Simulation summary

r2SCAN+U+rVV10 gives CuPdCl6 [C2/m] a maximum spin moment within an atomic sphere of 0.57 Bohr magnetons. r2SCAN+U gives ZnCoMnF₆ [No. 163] a TC of 45 K, a magnetic transition temperature (MFA) of 62 K, a paramagnetic Curie temperature θp of -58 K, a width of the magnon spectrum of 11 meV, a spin-wave exchange stiffness D of 74 meV Å² and an exchange stiffness A of 0.55 pJ/m. r2SCAN predicts that Ti5N2 [C2/c] has an ωp of 2.07 eV, a square root of the mean-square Fermi velocity of 2.04 ×10⁵ m/s, a ρ0 × λ of 25.3 ×10⁻¹⁶ Ω m², a minimum plasma frequency of 1.87 eV, an ωp,max of 2.37 eV and a best-axis ρλ of 19.7 ×10⁻¹⁶ Ω m². r2SCAN gives La4NiIr2 [C2/m] (remark: metallic, and in good metals electrons carry most of the heat) a bulk-to-shear modulus ratio of 3.64, a longitudinal wave speed cL of 2.94 km/s, a shear wave velocity of 1.32 km/s, a Debye sound velocity vD of 1.49 km/s, a θD of 145 K and a minimum lattice thermal conductivity κ_min of 0.33 W/(m K). r2SCAN+rVV10 predicts that C₅H₁₁F₃N₂ [No. 2] has a rigidity modulus of 5.1 GPa, an elastic modulus (E) of 13.6 GPa, a Poisson's ratio σ of 0.35, a crystallographic density Dx of 1.50 g/cc, an incompressibility K of 14.6 GPa and a Ranganathan–Ostoja-Starzewski anisotropy index of 2.8. r2SCAN gives CrPd₁₄Te [No. 123] a Cr spin moment magnitude (with SOC) of 3.39 Bohr magnetons and a total spin magnetic moment with spin-orbit coupling of 2.82 μB per formula unit. r2SCAN gives BaCuN [No. 15] a compression modulus of 58 GPa. r2SCAN gives La5Sc5Si6 [Amm2] a Js of 0.15 T and an electron spin polarisation at εF of 24 %. r2SCAN+rVV10 predicts that RbAu₂SbSe₄ [No. 23] has an average Bader volume per Rb atom of 28.8 Å^3, an average Bader volume per Au atom of 28.5 Å^3, an average Bader volume per Sb atom of 21.9 Å^3 and an average Bader volume per Se atom of 33.4 Å^3. HSE06 predicts that KNbSe₂ [No. 194] has a theoretical band-gap energy of 1.2 eV. r2SCAN+U+rVV10 gives RbCaCoCl₅ [No. 15] a 4p-projected electron count per Rb site in the occupied bands of 6.0, a DOS-weighted average of E − E_VBM over occupied Rb 4p states of -8.48 eV, a 3d-projected electron count per Co site in the occupied bands of 7.2, a DOS-weighted average of E − E_VBM over occupied Co 3d states of -2.66 eV, a 3p-projected electron count per Cl site in the occupied bands of 5.7 and a DOS-weighted average of E − E_VBM over occupied Cl 3p states of -1.42 eV. r2SCAN predicts that SrCuIn [No. 12] (remark: metallic, and in good metals electrons carry most of the heat) has a κel at 300 K from the Wiedemann–Franz relation of 22 W/(m K), a bulk-to-shear modulus ratio of 2.33, a longitudinal wave speed cL of 3.21 km/s, a shear wave velocity of 1.68 km/s, a Debye sound velocity vD of 1.87 km/s, a θD of 188 K and a minimum lattice thermal conductivity κ_min of 0.42 W/(m K). r2SCAN predicts that SrB2S4 [Cc] has an electric field gradient (EFG) Vzz at strontium nuclei of -3.83 ×10²¹ V/m², a Sr quadrupolar asymmetry parameter ηQ of 0.40, a magnitude of CQ(Sr) of 28.2 MHz and a highest pure quadrupole resonance frequency of strontium of 4.64 MHz. r2SCAN predicts that Ca2Ir2InGa3 [Cm] has a second-order elastic constant C11 of 85.9 GPa, a second-order elastic constant C12 of 41.8 GPa, a second-order elastic constant C13 of 36.0 GPa, a second-order elastic constant C22 of 114 GPa, a second-order elastic constant C23 of 87.5 GPa and a second-order elastic constant C33 of 99.0 GPa. r2SCAN gives HfNb₂Re₃ [No. 123] an electronic DOS at the Fermi energy of 0.62 per eV per atom. r2SCAN shifted to the HSE06 gap predicts that RbCO₂F [No. 11] has a RI at 589 nm (19° from the c axis) of 1.35, an index of refraction at 36° to the a-axis for a wavelength of 589 nm of 1.45 and a refractive index nb at 589 nm of 1.53. GW (G0W0 from r2SCAN) predicts that ordered CdTe₀.₂₅Se₀.₇₅ [No. 160] has a theoretical smallest direct gap of 1.16 eV, a renormalisation factor Z at the valence-band maximum of 0.76, a renormalisation factor Z at the conduction-band minimum of 0.79, a theoretical band-gap energy (incl. SOC) of 0.90 eV and a theoretical SOC-corrected minimum direct gap of 0.90 eV. In the lab, GaPO4 (P3121) shows an electronic permittivity of 2.57 (optical). In the lab, GaPO4 (quartz type, P3121) shows a refractive index of 1.603 (at 589 nm). r2SCAN shifted to the HSE06 gap gives gallium orthophosphate [No. 148] a n∞ of 1.35, an ε_inf of 1.83, a real part of the complex refractive index at 589 nm of 1.36, a Δn(λ → ∞) of 0.000, a Δn at 589 nm of 0.000 and an Abbe number of 71. r2SCAN predicts that TiV₂B [No. 63] has an average Bader volume per Ti atom of 10.7 Å^3, an average Bader volume per V atom of 12.6 Å^3 and an average Bader volume per B atom of 12.8 Å^3. r2SCAN gives La₂YCo₂ [No. 15] a La 5d PDOS at EF (states/eV/La atom) of 0.62, a La 4f PDOS at EF (states/eV/La atom) of 0.048, an Y 4d PDOS at EF (states/eV/Y atom) of 0.66 and a Co 3d PDOS at EF (states/eV/Co atom) of 0.42. r2SCAN gives ordered Zr₀.₅Ti₁.₅As [No. 107] a second-order elastic constant C11 of 210 GPa, a second-order elastic constant C12 of 118 GPa, a second-order elastic constant C13 of 91.5 GPa, a second-order elastic constant C33 of 272 GPa, a second-order elastic constant C44 of 62.1 GPa and a second-order elastic constant C66 of 122 GPa. r2SCAN gives Hf₄RuZn₃ [No. 123] an average Bader volume per Hf atom of 15.5 Å^3, an average Bader volume per Ru atom of 22.1 Å^3 and an average Bader volume per Zn atom of 18.5 Å^3. r2SCAN gives CaLa₃Ir₈ [No. 160] an ωp of 2.61 eV, a square root of the mean-square Fermi velocity of 2.49 ×10⁵ m/s, a ρ0 × λ of 19.5 ×10⁻¹⁶ Ω m², a minimum plasma frequency of 2.44 eV, an ωp,max of 2.70 eV and a best-axis ρλ of 18.3 ×10⁻¹⁶ Ω m². r2SCAN gives PdIn [Pm-3m] an imaginary part of the interband dielectric function at 3 eV of 8.7 and an imaginary part of the interband dielectric function at 5 eV of 6.8. r2SCAN gives Dy₅Pd₂In₄ [No. 55] a 5p-projected electron count per In site in the occupied bands of 2.3 and a mean energy of the filled indium 5p states measured from the Fermi level of -2.17 eV. HSE06 predicts that C₂₈H₂₄O₄S₄ [No. 2] has a theoretical band-gap energy of 3.9 eV. r2SCAN gives Y3Ru2Sn [P4/mmm] a real relative permittivity (n² − k²) at 633 nm of -2.0 and an imaginary permittivity ε″ at 633 nm of 16. r2SCAN+rVV10 predicts that Na₃Ce₂VSe₆ [No. 12] has an electronic DOS at the Fermi energy of 1.07 per eV per atom. r2SCAN predicts that GdRuGe [No. 62] has a local magnetic moment on Gd of 7.11 Bohr magnetons and a local magnetic moment on Ru of -0.06 Bohr magnetons. r2SCAN+rVV10 predicts that (ClO2)RuF6 [P2/c] has a band gap pressure coefficient of 39.3 meV/GPa, a theoretical band gap volume deformation potential of -0.72 eV, a theoretical volume deformation potential of the minimum direct band gap of -0.73 eV, a log-log slope of magnetic moment versus volume of 0.01 and an incompressibility K of 18.4 GPa. r2SCAN gives Sc₄Mg₅Co₂ [No. 10] a maximum spin moment within an atomic sphere of 1.02 Bohr magnetons. r2SCAN gives Y₂IrSi₃ [No. 194] an average Bader volume per Y atom of 14.9 Å^3, an average Bader volume per Ir atom of 26.9 Å^3 and an average Bader volume per Si atom of 19.3 Å^3.